Computed values

Within PET-OMat-S (machine-learned potential), In2AlPAs2 (space group Cm) (under 3 GPa pressure) is found to have a volume of 25 Å³/atom. Within GW (G0W0 from PBE), InAlP2 (space group P-4m2) is found to have a calculated smallest direct gap of 2.442 eV. As measured, Al0.5In0.5P (alloy, F-43m) has a smallest direct gap of 2.69 eV (film, 5 K). beta-Si3N4 (space group P63/m) was studied in PBE0@PBE, where its calculated smallest direct gap equals 6.684 eV. In experiments on Si3N4 (cubic spinel, Fd-3m), the band gap is 4.8 eV (powder, soft X-ray absorption and emission spectroscopy). Within MACE-MPA-0 (machine-learned potential), Ba3Sn2 (space group P43212) (uniaxially strained by -1.5% along [001]) is found to have an energy relative to the unstrained cell of 1.147 meV/atom and a uniaxial stress, positive in tension of -0.621 GPa. Pt2Pd3Ge2Sn3 (space group P3m1) (under 6 GPa pressure) was studied in optB88-vdW, where its volume equals 20 Å³/atom. Mg2Ag3In3 (space group P-6m2) was studied in PET-OMat-S (machine-learned potential), where its bulk modulus equals 51 GPa. Pd3Nb2Te8 (space group Pbam) was studied in PET-OMat-S+D3(BJ) (machine-learned potential), where its bulk modulus equals 42 GPa. Within SevenNet-l3i5 (machine-learned potential), PdPt2Si3 (space group P4mm) is found to have an elastic constant C44 of 40.04 GPa. Within SCAN, Ge2ZrTiO6 (space group P4mm) is found to have a hole mass (harmonic mean over directions) of 0.658 m_e. B3Al2Sb5 (space group C2) was studied in DFT (PBEsol), where its mean electron mass equals 0.30 m_e. Within DFT-LDA, a two-dimensional structure of BSb (remark: doubtful) is found to have a density of states within about 0.2 eV of the Fermi level of 0.425 states/eV per atom. Within DFT (PBEsol), CuBiS2 (space group R3m) is found to have a density of states within about 0.2 eV of the Fermi level of 0.489 states/eV per atom and a mean Fermi velocity of 4.514 10⁵ m/s.